First-principles data

HSE06+D3 predicts that ordered W0.25Mo0.75S2 (space group P63/mmc) has a volume of 16.7 Å³/atom.

r2SCAN meta-GGA predicts that ordered Zr0.75Ti0.25Ta4N6 (space group C2/m) has a volume of 11.2 Å³/atom.

r2SCAN+rVV10 predicts that CuCo2P2N5 (space group Cmc21) has a volume of 9.9 Å³/atom.

rev-vdW-DF2 predicts that Ge2Br (space group P-3m1) has a volume of 28.0 Å³/atom.

r2SCAN meta-GGA predicts that KNa2PO4 (space group Pna21) has a volume of 13.8 Å³/atom.

r2SCAN meta-GGA predicts that K2SrBeI4Br2 (space group C2/c) has a volume of 42.3 Å³/atom.

r2SCAN+U gives Sr16Cu8O23 (space group P-1) a volume of 14.8 Å³/atom.

r2SCAN+rVV10 gives Cs2In2O3 (space group R32) a volume of 21.7 Å³/atom.

r2SCAN+rVV10 gives Th3P4-type La3Te4 a volume of 32.3 Å³/atom. When it is measured, the volume is 31.79 Å³/atom (diffraction).

r2SCAN meta-GGA predicts that Y2Cu3Zn14 (space group R-3m) has a volume of 15.0 Å³/atom.

r2SCAN meta-GGA gives TcCo (space group Pmma) a volume of 12.3 Å³/atom.

r2SCAN meta-GGA predicts that GdLuO3 (space group R-3) has a volume of 14.4 Å³/atom.

r2SCAN meta-GGA predicts that Zr8Al4C11 (space group R-3m) has a volume of 12.6 Å³/atom.

r2SCAN meta-GGA predicts that VMn5Al2Si10 (space group C2) has a volume of 11.8 Å³/atom.

r2SCAN+rVV10 predicts that osarsite (OsAsS) (space group P21/c) has a volume of 16.4 Å³/atom.

r2SCAN meta-GGA predicts that TbReCo (space group Cmcm) has a volume of 17.2 Å³/atom.

r2SCAN meta-GGA gives La2Pd15Au2 (space group R-3m) a volume of 17.4 Å³/atom.

r2SCAN meta-GGA predicts that Sr2(O2)F2 (space group C2/m) has a volume of 15.5 Å³/atom.

HSE06 hybrid DFT predicts that Rb2BiTaO6 (space group Fm-3m) has a volume of 13.8 Å³/atom.

r2SCAN meta-GGA predicts that LiGaGe2As4 (space group I-42m) has a volume of 22.6 Å³/atom.

r2SCAN+U gives SmBiV2W2O12 (space group Pc) a volume of 12.1 Å³/atom.

r2SCAN meta-GGA gives Mn2Au (space group I4/mmm) a volume of 15.6 Å³/atom. Measurements on it find a volume of 15.76 Å³/atom (diffraction).

HSE06 hybrid DFT gives orthorhombic silver niobate (space group Pbcm) a volume of 12.3 Å³/atom. When AgNbO3 (Pbcm) is measured, the volume is 12.15 Å³/atom (292 K, diffraction).

r2SCAN+rVV10 predicts that tritin tetroxide (Sn3O4) (space group P21/c) has a volume of 16.1 Å³/atom.